{"formula": "Zr2Nb3CrN6", "sg": "P3m1", "case": "spins ferromagnetic", "xc": "PBEsol", "atomic volume [Å³ per atom]": 10.5}
{"formula": "palladium monotelluride (PdTe)", "sg": "P63mc, No. 186", "observed": "PdTe (P63/mmc): volume 21.17 Å³/atom (diffraction)", "xc": "PET-OMAD-S (machine-learned potential)", "remark": "doubtful: it relaxed to a cell whose proportions differ from the given one's by over 8%", "atomic volume [Å³ per atom]": 26.6}
{"formula": "ordered HgS0.2Se0.2Te0.6", "sg": "R3m, No. 160", "xc": "r2SCAN", "atomic volume [Å³ per atom]": 32.5}
{"formula": "ordered Cd0.4Zn0.6Se0.6Te0.4", "sg": "R3m, No. 160", "xc": "r2SCAN", "atomic volume [Å³ per atom]": 27.5}
{"formula": "chalcopyrite silver gallium telluride", "case": "at p = 1 GPa", "observed": "AgGaTe2 (I-42d) at ambient pressure: volume 29.51 Å³/atom (diffraction)", "xc": "MS0", "atomic volume [Å³ per atom]": 29.4}
{"formula": "BaSrGa2", "sg": "P2/m", "case": "P-1 order with 56% unlike pairs", "xc": "r2SCAN", "remark": "doubtful: the cells may differ in a second way, such as a distortion that only some of them made, so their differences needn't come from the stated change", "atomic volume [Å³ per atom]": 36.9}
{"formula": "RbPbBi", "sg": "P63mc", "case": "+3% biaxial strain in the (11-20) plane", "xc": "PET-OMAD-S (machine-learned potential)", "atomic volume [Å³ per atom]": 42.9}
{"formula": "zirconium diselenide (ZrSe2)", "sg": "P4/nmm, No. 129", "xc": "r2SCAN", "atomic volume [Å³ per atom]": 21.8}
{"formula": "Ni2Pd4Cu3Sn3", "sg": "P3m1", "case": "at 2 GPa", "xc": "r2SCAN", "atomic volume [Å³ per atom]": 14.6}
{"formula": "keatite (SiO2)", "sg": "P43212", "observed": "volume 13.34 Å³/atom (diffraction)", "xc": "Vashishta (force field)", "atomic volume [Å³ per atom]": 13.6}
{"formula": "Ba2SiSe2S2", "sg": "P21/m, No. 11", "xc": "SevenNet-l3i5 (machine-learned potential)", "atomic volume [Å³ per atom]": 29.7}
{"formula": "rutile tin dioxide", "observed": "volume 11.92 Å³/atom (diffraction)", "xc": "SevenNet-0 (machine-learned potential)", "atomic volume [Å³ per atom]": 12.6}
{"formula": "CO2", "sg": "Pbcn", "case": "at 1.5 GPa", "observed": "CO2 (Pa-3) at ambient pressure: volume 14.82 Å³/atom (150 K, diffraction)", "xc": "LDA", "atomic volume [Å³ per atom]": 11.6}
{"formula": "C14H12O8S4", "sg": "P-1, No. 2", "observed": "volume 11.43 Å³/atom (100 K, diffraction)", "xc": "rVV10", "remark": "doubtful: the cell isn't fully relaxed", "atomic volume [Å³ per atom]": 11.0}
{"formula": "Ba2TcSe4", "sg": "I4/mmm", "case": "+1.2% biaxial strain in the (100) plane", "xc": "r2SCAN", "atomic volume [Å³ per atom]": 28.5}
{"formula": "HfPd7", "sg": "Fm-3m, No. 225", "xc": "GFN1-xTB (tight binding)", "atomic volume [Å³ per atom]": 16.8}
{"formula": "TaTi3Si2", "sg": "Fmm2", "xc": "PBEsol", "atomic volume [Å³ per atom]": 15.3}
{"formula": "As4GeS8", "sg": "F-43m, No. 216", "case": "at p = 3 GPa", "xc": "PET-OMat-S (machine-learned potential)", "atomic volume [Å³ per atom]": 21.9}
{"formula": "InAl5P2As4", "sg": "P3m1, No. 156", "case": "at p = 1 GPa", "xc": "PBEsol", "atomic volume [Å³ per atom]": 22.6}
{"formula": "Mn2AlPt", "sg": "P4/mmm, No. 123", "xc": "r2SCAN", "remark": "not the ground state", "atomic volume [Å³ per atom]": 14.4}
{"formula": "zirconium dodecaboride (ZrB12)", "sg": "Fm-3m, No. 225", "observed": "volume 7.81 Å³/atom (140 K, diffraction)", "xc": "r2SCAN-L", "atomic volume [Å³ per atom]": 7.8}
{"formula": "M'-type lutetium tantalate", "observed": "volume 11.92 Å³/atom (diffraction)", "xc": "r2SCAN", "atomic volume [Å³ per atom]": 12.0}
{"formula": "CeAsSb", "sg": "P4/nmm, No. 129", "xc": "r2SCAN", "atomic volume [Å³ per atom]": 25.6}
{"formula": "Ba3NbFe2S9", "sg": "P-3m1, No. 164", "case": "at p = 0.5 GPa", "xc": "PET-OMat-S (machine-learned potential)", "atomic volume [Å³ per atom]": 22.1}